Compound  Space group  System  Method  Remark  Result  experiment
tetragonal zirconium silver zinc carbide ZrAgZnC₂  I4̄m2  3 GPa  PBEsol  -  volume 17.9 A^3/atom  -
MoWP2Br2  P-6m2  -  rVV10  -  electronic density of states near the Fermi level (within about 0.2 eV) 0.936 states/eV per atom  -
tetragonal CeLaSb₂Te₂  P4mm  ε_[100] = -1%, uniaxial  PBEsol  -  net magnetization 0.10 μB per atom  -
delafossite LuAgO₂  -  ε_[112̄0] = +1.5%, uniaxial  PET-OMat-S (machine-learned potential)  -  strain energy E_s 1.700 meV/atom; longitudinal stress in uniaxial tension (+) or compression (−) 2.347 GPa  -
zinc-blende InP  F-43m  +1.2% shear strain between [110] and [001]  PBE  without LO-TO splitting  highest phonon wavenumber at q = 0 (without LO–TO splitting) 285 1/cm  unstrained InP (zinc blende, F-43m): highest zone-centre phonon 305 cm⁻¹ (single crystal, 300 K, Raman scattering)
zincblende gallium(III) nitride  -  -  PET-OMAD-S (machine-learned potential)  -  Hill-averaged shear modulus G_H 100.1 GPa; modulus of elasticity (Hill average) 253.2 GPa; second-order elastic constant C11 260.9 GPa; second-order elastic constant C12 138.8 GPa; second-order elastic constant C44 139.5 GPa; polycrystalline Poisson's ratio ν (Hill average) 0.265  C11 285 GPa (4.7 K, picosecond acoustics); GaN (F-43m): Young's modulus 293 GPa (film, Berkovich nanoindentation), C12 149 GPa (film, 515 nm, 295 K, surface Brillouin scattering), C44 157.7 GPa (film, 515 nm, 295 K, surface Brillouin scattering); GaN (P63mc): shear modulus 123 GPa (isotropic average of measured elastic constants); GaN (wurtzite, P63mc): Poisson's ratio 0.23
ScTaO4  I-4m2  -  WC  doubtful: it includes the strain energy of another functional's geometry  heat of formation -3.23 eV/atom  -
tetragonal tantalum tungsten carbide TaWC₂  P4/mmm  +1.2% equibiaxial strain in (001)  PBEsol  -  lattice parameter a 3.148 Å; length of lattice vector c 4.368 Å; ρ_calc 14.92 g/cc; mean nearest-neighbour (NN) spacing 2.184 Å; minimum first-shell distance around W 2.184 Å; distance from tungsten to the furthest atom in its first coordination sphere 2.226 Å  -
tetragonal Zn₄GeSiO₈  I4̄  -  PBE  without LO-TO splitting  highest phonon wavenumber at q = 0 (without LO–TO splitting) 850 1/cm  -
tetragonal Cu₆SbSn  P4/mmm  -  PBE  -  volume 14.8 A^3/atom  -
Ni2VSi  Pmm2  -  PBE  -  electronic density of states near the Fermi level (within about 0.2 eV) 0.748 states/eV per atom; average Fermi velocity 2.604 10⁵ m/s; Hill-averaged shear modulus G_H 57.76 GPa; modulus of elasticity (Hill average) 157.9 GPa; polycrystalline Poisson's ratio ν (Hill average) 0.367; longitudinal acoustic velocity (polycrystalline average) 6.269 km s⁻¹  -
Ga2AlPAs2  I-4m2  -  optB88-vdW  -  m_e* 0.06 m_e  -
rhombohedral ordered Ge₀.₂Si₀.₈  R3m  +2% equibiaxial strain in (101̄0)  HSE06  -  calculated energy gap 0.85 eV  Ge0.2Si0.8 (alloy, amorphous): optical gap 1.62 eV (film, hydrogenated (a-Si1-xGex:H), glow discharge)
tetragonal intermetallic Au₃La  P4/mmm  -  r²SCAN  -  bulk modulus B_0 85 GPa  -
rhombohedral ordered HfS₁.₇₅Se₀.₂₅  R3m  -  RPBE  -  hole effective mass m_h* harmonically averaged over directions 0.465 m_e  -
orthorhombic Cs₂Pb₂Br₃I₃  Pmmm  0.5 GPa  PBEsol  -  volume 43.6 A^3/atom  -